DFT results

rock-salt NaCl (#225) by r2SCAN meta-GGA → theoretical band gap 6.00 eV; vs lab value: band gap 8.5 eV
antiperovskite Sr3NSb (#221), on the lattice of Sr3NBi by GLLB-SC → theoretical band gap 1.63 eV; vs lab value: Sr3NSb (Pm-3m): optical gap 1.15 eV (at an unstated temperature, by diffuse reflectance, on a powder)
NaNCO (#160), +2% biaxial strain in the (11-20) plane, other dimensions held by LAK → theoretical band gap 4.60 eV
rock-salt barium selenide, -0.5% uniaxial strain along [110] by DFT (PBEsol) → theoretical band gap 1.81 eV; vs lab value: unstrained BaSe (NaCl type, Fm-3m): band gap 3.42 eV (single crystal, 2 K, indirect, X conduction band to Γ valence band)